- FeNi$_{4}$Pr (P$\bar{6}$m2): PBEsol theoretical density 9.033 g/cm³, avg. NN distance r$_{NN}$ 2.472 angstrom, unit cell dimension a 4.821 angstrom, cell parameter along the c axis 3.942 angstrom, average Pr-site bond length (18 nearest neighbors) 3.003 angstrom
- Cu$_{2}$O$_{4}$SnZn (P4mm): LDA (remark: doubtful: it includes the strain energy of another functional's geometry) enthalpy of formation -0.94 eV atom⁻¹
- Al$_{2}$CaHfO$_{6}$ (P4/mmm), fixed SrAl$_{2}$HfO$_{6}$ cell: r2SCAN computed energy gap 2.58 eV
- InAlSb2 (P-4m2), +4.5% shear strain between [001] and [110]: SCAN CBM effective mass 0.05 m₀
- HfO$_{8}$Zr$_{3}$ (I$\bar{4}$2m), -0.75% (110) biaxial strain: PBEsol cell volume per atom 11.0 Å^3/atom
- GeSi$_{3}$Sn (R3m): LDA near-Fermi-level density of states (DOS, window half-width ≈ 0.2 eV) 0.059 states/eV per atom
- Mo$_{5}$N$_{8}$Ti$_{3}$ (Pmm2), -1.5% strain applied along the [001] axis: PBEsol near-Fermi-level density of states (DOS, window half-width ≈ 0.4 eV) 0.317 states/eV per atom
- ThCr2Si2-type BaPd2As2 (I4/mmm): PBEsol DOS(E$_{F}$) 0.411 states/eV per atom
- TiTaGe2 (Cmmm): SCAN near-Fermi-level density of states (DOS, window half-width ≈ 0.2 eV) 0.467 states/eV per atom, average Fermi velocity 4.839 10⁵ m/s
- CdMgSe$_{2}$ (P3m1), -0.75% (11$\bar{2}$0) biaxial strain: PBE strain-induced change in total energy 0.729 meV/atom, mean biaxial stress (tension positive) -0.484 GPa
- orthorhombic tridymite (O$_{2}$Si) (C222$_{1}$), +3% strain applied along the [010] axis: revPBE+D3(BJ) computed min. direct gap 5.955 eV; vs measured: unstrained O2Si (P42/mnm): optical gap = 8.75 eV (single crystal, 290 K, optical absorption threshold)
- InN$_{4}$Sc$_{2}$Y (Cm): PBE (remark: doubtful) CBM effective mass 0.42 m₀
- CoCuLaSi$_{2}$ (I$\bar{4}$m2): PBEsol cell volume per atom 16.1 Å^3/atom
- TaRu3 (Pm-3m): PET-OMat-S (machine-learned potential) longitudinal wave speed c$_{L}$ in a polycrystal 5.487 km/s, polycrystalline transverse sound velocity 2.895 km/s, Debye temperature (elastic) 392.6 K
- In2Ga3As5 (R3m): GFN1-xTB (tight binding) (remark: without LO-TO splitting) highest phonon wavenumber at q = 0 (without LO–TO splitting) 259 1/cm; vs measured: In0.4Ga0.6As (alloy, F-43m): highest zone-centre phonon = 260 cm⁻¹ (far-infrared reflectivity)
- Zr5SiSn3 (P63/mcm): SevenNet-l3i5 (machine-learned potential) cell volume per atom 21.5 Å^3/atom
- cuprite-type Ag$_{2}$O, +1.6% (110) biaxial strain: PBEsol cell volume per atom 17.3 Å^3/atom; vs measured: unstrained Ag2O (Pn-3m): volume = 17.50 Å³/atom (diffraction)
- Mn3PtNi2Sb3 (P3m1), -3% biaxial strain in the (0001) plane, other dimensions held: PBEsol magnetization M 1.33 μ_B/atom
- layered LiNbO$_{2}$, +1% (11$\bar{2}$0) biaxial strain: optB88-vdW direction-averaged hole mass m$_{h}$ (harmonic mean) 0.674 m₀
- In$_{2}$Pd$_{8}$Se (P4/mmm), [100]–[001] shear strain: +4.5%: LDA computed energy gap 0.00 eV
- EuCd2P2 (P-3m1, trigonal), at 6 gigapascals: LDA computed energy gap 0.00 eV; vs measured: EuCd2P2 (P-3m1) at ambient pressure: band gap = 1.23 eV (4 K, infrared transmission edge)
- CaRuO2Te (P4/mmm): PBEsol (remark: doubtful) largest local spin magnetic moment μ$_{spin}$ 0.006 μB
- GaN$_{4}$Sc$_{2}$Y (C2/m): PBEsol CBM effective mass 0.30 m₀
- HfTiSi8C10 (Cm): PBE unit cell dimension a 5.458 angstrom, b-axis lattice constant 16.05 angstrom, cell parameter along the c axis 5.457 angstrom, theoretical density 4.210 g/cm³, avg. NN distance r$_{NN}$ 1.910 angstrom, lattice angle β of the conventional cell 109.5 °